Calculated properties

compound	symmetry	system	experiment	theory	remark	result
Au<sub>3</sub>AgIn<sub>3</sub>Sb<sub>2</sub>	F222, orthorhombic	-	-	DFT-r2SCAN	-	average volume per atom 24 Å³/atom
L10 NiMn	P4/mmm	on the lattice of RuMn	-	DFT-PBEsol	-	density of states N(E) averaged over approximately E<sub>F</sub> ± 0.4 eV 1.107 states/eV per atom; Hill shear modulus 73.10 GPa; E<sub>VRH</sub> 175.2 GPa; maximum site-projected spin moment 3.196 μB; Poisson's ratio (Hill) 0.199; v<sub>L</sub> (polycrystal) 5.018 km/s
UFeGa<sub>5</sub>	P4/mmm, tetragonal	+2% [110] uniaxial strain	-	SevenNet-0 (machine-learned potential)	-	average volume per atom 17 Å³/atom
RbHg<sub>2</sub>GaTe<sub>4</sub>	I222, orthorhombic	-	-	DFT-r2SCAN	-	density 5.829 g/cm^3; mean distance to the closest neighbouring atom 2.800 angstrom; lattice constant a 7.252 angstrom; b-axis lattice constant 8.854 angstrom; unit-cell edge length c 9.465 angstrom; mean bond length between the Ga site and its 4 nearest neighbours 2.641 angstrom
Rb<sub>2</sub>PbHfSe<sub>4</sub>	P2/m, monoclinic	-	-	PET-OMat-S (machine-learned potential)	-	wavenumber of the lowest-lying optical phonon at the Brillouin zone centre (negative if imaginary) 15.19 cm-1
Nb5W	P4/mmm	-	-	DFT-r2SCAN	-	average volume per atom 18 Å³/atom
1T-SiTe2	P-3m1	+2.4% uniaxial strain along [1-100], other dimensions held	-	r2SCAN+D3(BJ)	-	density of states N(E) averaged over approximately E<sub>F</sub> ± 0.2 eV 0.413 states/eV per atom; Fermi-surface average of v<sub>F</sub> 4.636 10⁵ m/s; energy relative to the unstrained structure 4.268 meV per atom; uniaxial stress (tension positive) 1.999 GPa
WCo<sub>5</sub>	Cmmm, orthorhombic	-	-	DFT-PBEsol	-	density 12.14 g/cm^3; mean distance to the closest neighbouring atom 2.448 angstrom; lattice constant a 3.529 angstrom; b-axis lattice constant 10.51 angstrom; unit-cell edge length c 3.530 angstrom; mean bond length between the W site and its 12 nearest neighbours 2.508 angstrom
MnCo<sub>2</sub>Al<sub>3</sub>	P4/mmm, tetragonal	-	-	HSEsol	-	theoretical energy gap 0.0 eV
Mo<sub>6</sub>C<sub>5</sub>	C2/m, monoclinic	-	-	SG4	-	average volume per atom 11 Å³/atom
Bi<sub>4</sub>Sb<sub>3</sub>Se	Pm, monoclinic	-	-	DFT-PBEsol	-	θ<sub>D</sub> from elastic constants 135.2 K
Ti2TaMoC3	P1	-	-	BEEF-vdW	-	density of states N(E) averaged over approximately E<sub>F</sub> ± 0.4 eV 0.420 states/eV per atom
As<sub>5</sub>P	-	isolated sheet, biaxial strain ε<sub>∥</sub> = +3%	-	DFT (LDA)	-	energy relative to the unstrained structure 18.05 meV per atom; avg. in-plane σ<sub>2D</sub> (tension > 0) 2.287 N/m
CaYCu<sub>4</sub>	F-43m, cubic	-	-	PET-MAD-S 1.6 (machine-learned potential)	-	wavenumber of the lowest-lying optical phonon at the Brillouin zone centre (negative if imaginary) 66.05 cm-1
BaPd<sub>2</sub>Si<sub>2</sub>	P4/nmm, tetragonal	-	-	MS-B86bl	-	formation energy per atom -0.6 eV/atom
Sr2Pd4As3Pb	P-4m2	-0.75% biaxial strain in the (110) plane	-	DFT-r2SCAN	-	average volume per atom 21 Å³/atom
Ba2Hf2ZrO8	C2/m	-	-	DFT-HSE06	-	theoretical energy gap 5.7 eV
BeAg2GeS4	I-4	-	-	DFT-r2SCAN	-	photon energy at which the absorption coefficient reaches 10 μm⁻¹ 2.611 eV; reflectivity at 589 nm 24.10 %; index of refraction at 589 nm 2.928; index of refraction at 193 nm 2.319; 193 nm extinction coefficient 1.563
Pt<sub>3</sub>Cu<sub>4</sub>	R3m, rhombohedral	at 6 GPa	-	OFR2	-	theoretical energy gap 0.0 eV
Sc2RePt3Si4	P-4m2	-	-	DFT-r2SCAN	-	density of states N(E) averaged over approximately E<sub>F</sub> ± 0.2 eV 0.383 states/eV per atom
Sr<sub>4</sub>CdS<sub>5</sub>	I4/m, tetragonal	-	-	DFT-HSE06	-	average volume per atom 26 Å³/atom
RhCo<sub>3</sub>O	Pm-3m, cubic	-	-	DFT (LDA)	-	magnetic moment per atom 1.1 μB per atom
TaRh	Pm-3m	on the lattice of ScRh	-	DFT-r2SCAN	doubtful: two programs disagree under PBEsol	reflectivity at 589 nm 29.27 %; index of refraction at 589 nm 1.858; 193 nm extinction coefficient 2.967
L10-ordered PtFe	-	-	net moment = 1.7 μB/atom	DFT-r2SCAN	not the ground state	magnetic moment per atom 0.0 μB per atom
NaSeO2F	P21/m	-	-	r2SCAN+D3(BJ)	doubtful: it includes the strain energy of another functional's geometry	formation energy per atom -1.6 eV/atom
Na<sub>3</sub>Mn<sub>2</sub>BiO<sub>6</sub>	C2/m, monoclinic	at 5 GPa	-	PBE0-1/3	-	theoretical lowest direct band-gap energy E<sub>dir</sub> 3.832 eV; maximum site-projected spin moment 3.770 μB
HfTiAg3	P4mm	on the lattice of HfTiCu3	-	DFT-PBEsol	-	density of states N(E) averaged over approximately E<sub>F</sub> ± 0.2 eV 0.482 states/eV per atom; spin polarisation in the vicinity of the Fermi level 0.72 %; maximum site-projected spin moment 0.352 μB
In<sub>6</sub>AsP<sub>5</sub>	P31m, trigonal	[11-20]–[1-100] shear strain: +1.5%	-	r2SCANh	-	theoretical lowest direct band-gap energy E<sub>dir</sub> 1.411 eV
BaCa<sub>3</sub>Mg<sub>4</sub>Sb<sub>4</sub>H<sub>4</sub>	I4mm, tetragonal	-	-	PET-OMAD-S (machine-learned potential)	-	formation energy per atom -0.7 eV/atom
Co<sub>7</sub>Al	Fm-3m, cubic	ε<sub>biax</sub> = -0.8% in the (001) plane	-	DFT-r2SCAN	-	theoretical energy gap 0.0 eV
Cs<sub>2</sub>IrF<sub>6</sub>	P-3m1, trigonal	-	-	BLYP	-	magnetic moment per atom 0.1 μB per atom
ScPtNiGe<sub>2</sub>	I-4m2, tetragonal	-	-	DFT-PBEsol	-	average volume per atom 16 Å³/atom